Simulation summary

compound	symmetry	theory	result	measured
Zn₈Au₂Pt	C2/m	r2SCAN	computed band gap with SOC 0.00 eV	-
InGe₆Te₈	R-3	r2SCAN+rVV10	Drude plasma energy ħΩ_p 1.31 eV; root mean square (RMS) electron velocity on the Fermi surface 1.96 ×10⁵ m/s; ρλ 59.9 ×10⁻¹⁶ Ω m²; plasma frequency along the direction where it is lowest 1.23 eV; largest principal value of ωp 1.47 eV; electrical resistivity times electron mean free path (ρ·λ) for transport along the best axis 50.8 ×10⁻¹⁶ Ω m²	-
NbO₂	I4₁/a	HSE06	computed Eg (direct) 1.57 eV; computed band gap with SOC 1.27 eV	NbO2 (distorted rutile (tetragonal), I41/a): band gap 0.76 eV (film, 300 K, spectroscopic ellipsometry and absorption spectroscopy)
AlRhNiZr	F-43m	r2SCAN	imaginary part of the dielectric constant due to interband transitions at 0.5 eV 141; imaginary part of the dielectric constant due to interband transitions at 0.75 eV 69; imaginary part of the dielectric constant due to interband transitions at 1 eV 45; imaginary part of the dielectric constant due to interband transitions at 1.25 eV 18; imaginary part of the dielectric constant due to interband transitions at 1.5 eV 14; imaginary part of the dielectric constant due to interband transitions at 2 eV 13	-
PaCuCsSe₃	Cmcm	r2SCAN+rVV10	Bader volume averaged over Cs sites 37.0 Å^3; Bader volume averaged over Cu sites 14.9 Å^3; Bader volume averaged over Pa sites 20.9 Å^3; Bader volume averaged over Se sites 34.5 Å^3	-
PuCdTlTe₃	Cmcm	r2SCAN+rVV10	Vzz(Tl) -4.42 ×10²¹ V/m²; η of the EFG at Tl 0.02; Vzz(Cd) -4.75 ×10²¹ V/m²; η of the EFG at Cd 0.45	-
Ca2Pd3P	R-3m	r2SCAN	hyperbolic bandwidth 0.00 eV; average interband contribution to Im(ε) in the 800–2500 nm range 36	-
Cs5TcO4Cl2	Amm2	r2SCAN+rVV10	energy separation to the next valence band of the same spin 0.04 eV	-